hybrid DFT (HSE06) predicts that Zr4CuGa (space group #97) has a density of states within about 0.4 eV of the Fermi level of 0.693 states/eV per atom.
rev-vdW-DF2 predicts that CuAg2Sn (space group #12) has a density of states within about 0.4 eV of the Fermi level of 0.300 states/eV per atom.
HSE06+D3(BJ) predicts that Sb2AsS2 (space group #12) (at 1 GPa) has a volume of 22.0 Å³ per atom. Experimentally, Sb2AsS2 (C2/m) at ambient pressure has a volume of 24.04 Å³/atom (diffraction).
DFT (r2SCAN) predicts that YAgSSe (space group R-3m) has a lowest optical phonon at the zone centre (negative if imaginary) of 50.53 cm⁻¹, a mean electronic relative permittivity of 7.375, a long-wavelength refractive index (mean over directions) of 2.716 and a birefringence (extraordinary less ordinary index) of 0.037.